First-principles data

Compound & Symmetry & Case & measured & Functional & Remark & Result \\
\hline
NiAs-type ZrTe & P63/mmc & - & - & PBE & doubtful & average band velocity magnitude at E_F 3.131 10⁵ m/s \\
anti-CdI2-type Ta₂C & - & - & - & optB88-vdW & doubtful & average band velocity magnitude at E_F 3.992 10⁵ m/s \\
hcp La & P6₃/mmc & -2.25% (101̄0) biaxial strain, out-of-plane dimension fixed & - & PBE & doubtful & average band velocity magnitude at E_F 3.029 10⁵ m/s \\
B2 PdCu & - & - & - & PBEsol & - & average band velocity magnitude at E_F 3.686 10⁵ m/s; direction-averaged ω_p 6.059 eV; mean ρ_0 × λ over crystal directions 8.322 10⁻¹⁶ Ω m² \\
rhombohedral Ag₂Cd & R3̄m & - & - & r2SCAN & doubtful & average band velocity magnitude at E_F 12.07 10⁵ m/s \\
tetragonal CuAl₂ & P4/mmm & - & - & PBE & doubtful & average band velocity magnitude at E_F 10.22 10⁵ m/s \\
orthorhombic ZnCu & Pmma & lattice parameters set to AlCu values & - & LDA & doubtful & average band velocity magnitude at E_F 10.38 10⁵ m/s \\
cubic WNbMo₂ & Fm3̄m & lattice parameters set to TaNbMo₂ values & - & r2SCAN & - & average band velocity magnitude at E_F 7.120 10⁵ m/s; direction-averaged ω_p 7.375 eV; mean ρ_0 × λ over crystal directions 7.745 10⁻¹⁶ Ω m² \\
L12 TiPd₃ & - & +1.6% strain along [001], no Poisson relaxation & - & PBEsol & - & average band velocity magnitude at E_F 2.480 10⁵ m/s; direction-averaged ω_p 2.591 eV; Drude plasma frequency for light polarized in the basal plane 2.563 eV; ħω_p,c 2.648 eV; mean ρ_0 × λ over crystal directions 32.19 10⁻¹⁶ Ω m²; basal-plane ρλ 32.42 10⁻¹⁶ Ω m² \\
L12 PdCu3 & Pm-3m & -0.8% biaxial strain in the (001) plane & - & r2SCAN & doubtful & average band velocity magnitude at E_F 7.358 10⁵ m/s \\
cubic LiAg & Pm3̄m & lattice parameters set to MgAg values & - & r2SCAN & doubtful & average band velocity magnitude at E_F 9.603 10⁵ m/s \\
D022 VAl₃ & - & ε_[110] = -1.6%, uniaxial & - & PBE & - & average band velocity magnitude at E_F 2.171 10⁵ m/s; strain energy 3.508 meV/atom; σ (uniaxial, tension positive) -4.914 GPa \\
hcp Zn & P6₃/mmc & +2.4% (0001) biaxial strain, out-of-plane dimension fixed & unstrained Zn (P63/mmc): plasma energy = 10 eV, plasma energy = 10.01 eV & PBEsol & - & average band velocity magnitude at E_F 12.59 10⁵ m/s; direction-averaged ω_p 9.135 eV; Drude plasma frequency for light polarized in the basal plane 8.177 eV; ħω_p,c 10.80 eV; mean ρ_0 × λ over crystal directions 8.735 10⁻¹⁶ Ω m²; basal-plane ρλ 10.17 10⁻¹⁶ Ω m² \\
hexagonal close-packed Rb & - & - & - & PBEsol+D3(BJ) & doubtful & average band velocity magnitude at E_F 6.584 10⁵ m/s \\
Ti & P6/mmm & at 12 GPa & Ti (P6/mmm) at ambient pressure: shear modulus = 60 GPa (polycrystal, resonant ultrasound), Young's modulus = 152 GPa (polycrystal, resonant ultrasound), C11 = 178.9 GPa (300 K, measured polycrystal stiffness), C12 = 90.2 GPa (300 K, measured polycrystal stiffness), C13 = 60.8 GPa (300 K, measured polycrystal stiffness) & PBEsol & - & average band velocity magnitude at E_F 2.632 10⁵ m/s; G_Hill 70.67 GPa; polycrystalline Young's modulus (Hill) 184.8 GPa; single-crystal elastic constant C11 254.7 GPa; single-crystal elastic constant C12 125.2 GPa; single-crystal elastic constant C13 90.09 GPa \\
NiAs-type VP & P6₃/mmc & - & - & LDA & doubtful & average band velocity magnitude at E_F 2.499 10⁵ m/s \\
cubic Co₂P & Fm3̄m & lattice parameters set to Ir₂P values & - & PBE & - & average band velocity magnitude at E_F 3.323 10⁵ m/s; largest local magnetic moment (spin contribution) 0.000 μB \\
trigonal MgGeP₂ & P3m1 & - & - & AM05 & - & average band velocity magnitude at E_F 2.555 10⁵ m/s \\
NiAgCu2 & P4/mmm & - & - & r2SCAN & doubtful & average band velocity magnitude at E_F 4.677 10⁵ m/s \\
trigonal Au₂SnIn & P3m1 & - & - & r2SCAN & - & average band velocity magnitude at E_F 10.31 10⁵ m/s \\
cubic GaIn₂ & Fm3̄m & lattice parameters set to PtIn₂ values & - & WC & doubtful & average band velocity magnitude at E_F 12.55 10⁵ m/s \\
hexagonal ZrN & P6₃/mmc & - & - & PBE & doubtful & average band velocity magnitude at E_F 4.580 10⁵ m/s \\
hcp Re & P6₃/mmc & +3% (101̄0) biaxial strain, out-of-plane dimension fixed & - & LDA+SOC & doubtful & average band velocity magnitude at E_F 4.614 10⁵ m/s \\
ZrS & P4/nmm & +2.25% shear strain between [100] and [001] & - & PBEsol & doubtful & average band velocity magnitude at E_F 5.053 10⁵ m/s \\
trigonal RhCuAl₂ & P3m1 & lattice parameters set to AgCuAl₂ values & - & r2SCAN & - & average band velocity magnitude at E_F 5.693 10⁵ m/s; direction-averaged ω_p 6.403 eV; Drude plasma frequency for light polarized in the basal plane 6.369 eV; ħω_p,c 6.471 eV; mean ρ_0 × λ over crystal directions 8.637 10⁻¹⁶ Ω m²; basal-plane ρλ 8.233 10⁻¹⁶ Ω m² \\
rhombohedral In₂NSb & R3m & - & - & BLYP & doubtful & average band velocity magnitude at E_F 4.680 10⁵ m/s \\
cubic NbMo & Pm3̄m & - & - & PBEsol & doubtful & average band velocity magnitude at E_F 8.540 10⁵ m/s \\
tetragonal WMo₃ & P4/mmm & - & - & LDA & - & average band velocity magnitude at E_F 4.894 10⁵ m/s \\
L12 AuCu3 & Pm-3m & - & - & vdW-DF2 & doubtful & average band velocity magnitude at E_F 9.238 10⁵ m/s \\
tetragonal TiTaGe₂ & P4/mmm & - & - & r2SCAN & doubtful & average band velocity magnitude at E_F 4.434 10⁵ m/s \\
cubic NiMo & Pm3̄m & lattice parameters set to WMo values & - & optB88-vdW & doubtful & average band velocity magnitude at E_F 2.670 10⁵ m/s \\
TiAu2Al & Fm-3m & on the lattice of ScAu2Al & - & WC & doubtful & average band velocity magnitude at E_F 4.017 10⁵ m/s \\